Computed values

crystal  symmetry  system  method  result  measured
GeO2  #20  biaxially strained by -1% in the (001) plane  PBEsol  lattice parameter along the a axis 4.984 Å; cell parameter along the b axis 8.936 Å; unit cell dimension c 8.659 Å; crystal density 3.604 g cm⁻³; average nearest-neighbor distance 1.738 Å; minimum first-shell distance around O 1.725 Å  unstrained GeO2 (α, tetragonal, P42/mnm): density 6.239 g/cm³ (293 K)
Cu3BiS3  P212121  -1.2% biaxial strain in the (100) plane  PBE  lattice parameter along the a axis 6.966 Å; cell parameter along the b axis 7.628 Å; unit cell dimension c 10.28 Å; crystal density 6.028 g cm⁻³; average nearest-neighbor distance 2.307 Å; minimum first-shell distance around S 2.242 Å  Cu3BiS3 (P212121): a = 6.716, b = 7.723, c = 10.395 Å (diffraction, on the paper's own axes); unstrained Cu3BiS3 (wittichenite, P212121): density 6.19 g/cm³ (synthetic)
Hf2Zr2C3N  R-3m  -  PBEsol  lattice parameter along the a axis 3.265 Å; unit cell dimension c 31.95 Å; crystal density 9.956 g cm⁻³; average nearest-neighbor distance 2.279 Å  -
Sc2AlN3  #164  -  PBEsol  lattice parameter along the a axis 3.078 Å; unit cell dimension c 7.485 Å; crystal density 4.296 g cm⁻³; average nearest-neighbor distance 2.155 Å; minimum first-shell distance around Al 2.103 Å; first-shell Al bond distance (max.) 2.103 Å  -
InAlN2  #8  biaxially strained by +0.8% in the (001) plane  PBEsol  lattice parameter along the a axis 12.27 Å; cell parameter along the b axis 3.330 Å; unit cell dimension c 7.871 Å; crystal density 5.445 g cm⁻³; average nearest-neighbor distance 1.963 Å; minimum first-shell distance around Al 1.852 Å  -
LiBaGaF6  #163  -  PBE  lattice parameter along the a axis 5.326 Å; unit cell dimension c 11.18 Å; crystal density 3.965 g cm⁻³; average nearest-neighbor distance 2.026 Å; minimum first-shell distance around Ga 1.933 Å; first-shell Ga bond distance (max.) 1.933 Å  -
Hf2Cd  #139  -  PBE  lattice parameter along the a axis 3.099 Å; unit cell dimension c 13.74 Å; crystal density 11.81 g cm⁻³; average nearest-neighbor distance 3.077 Å  a = 3.27, c = 11.88 Å (MoSi2 type)
W3MoS8  #187  biaxially strained by +1.2% in the (0001) plane  PBE+D3(BJ)  lattice parameter along the a axis 3.190 Å; unit cell dimension c 24.13 Å; crystal density 7.057 g cm⁻³; average nearest-neighbor distance 2.413 Å; minimum first-shell distance around Mo 2.408 Å; first-shell Mo bond distance (max.) 2.408 Å  -
Pt2Ni6GeSi7  #6  -  PBE  lattice parameter along the a axis 5.319 Å; cell parameter along the b axis 3.434 Å; unit cell dimension c 11.59 Å; crystal density 7.938 g cm⁻³; average nearest-neighbor distance 2.327 Å; β angle of the conventional unit cell 90.28 deg  -
wurtzite AlAs  #186  biaxially strained by +1% in the (0001) plane  PBE  lattice parameter along the a axis 4.084 Å; unit cell dimension c 6.618 Å; crystal density 3.540 g cm⁻³; average nearest-neighbor distance 2.492 Å; minimum first-shell distance around As 2.492 Å; first-shell As bond distance (max.) 2.496 Å  unstrained AlAs (zincblende, F-43m): density 3.7 g/cm³ (298 K)
willemite-II Si3N4  #220  -  PBEsol  lattice parameter along the a axis 6.455 Å; crystal density 3.465 g cm⁻³; average nearest-neighbor distance 1.747 Å; minimum first-shell distance around Si 1.747 Å; first-shell Si bond distance (max.) 1.747 Å  Si3N4 (hexagonal): density 3.2 g/cm³ (293 K)
H4SnN2F2  #12  -  r2SCAN+D3(BJ)  lattice parameter along the a axis 10.64 Å; cell parameter along the b axis 3.263 Å; unit cell dimension c 4.972 Å; crystal density 3.806 g cm⁻³; average nearest-neighbor distance 1.310 Å; β angle of the conventional unit cell 107.5 deg  a = 10.702, c = 5.05 Å (powder diffraction, on the paper's own axes)